Simulation summary

Rb2AgCuF6 (space group Fm-3m); PBE; calculated energy band gap 0.00 eV
NaLuF4 (space group I41/amd, #141); HSE06; calculated min. direct gap 9.04 eV
CsCuH2 (space group Immm); r2SCAN; ΔE vs. competing phases -44 meV per atom
enargite-type Cu3PS4; r2SCAN, on the structure from HSE06; high-frequency dielectric constant calculated with r2SCAN 8.19
EuSeO3 (space group P-1, #2); HSE06; volume 18.4 Å3/atom
Rb4Ti3F13 (space group I-4m2); r2SCAN+U (remark: the magnetic order is undecided); largest atomic magnetic moment 0.72 μB; saturation magnetization 0.10 T; energetic preference for ferromagnetism over the lowest-lying alternative ordering 0.0 meV per magnetic atom
MnPdGe (space group Ima2); r2SCAN; calculated density 8.43 g/cm3; ΔE vs. competing phases -30 meV per atom; cohesive energy (E_coh) 4.14 eV atom⁻¹; DOS at the Fermi level 0.31 per eV per atom
Ag2Se (space group F-43m); PBE; calculated energy band gap 1.80 eV; vs experimental value: Ag2Se (P212121): band gap = 0.2 eV (polycrystal)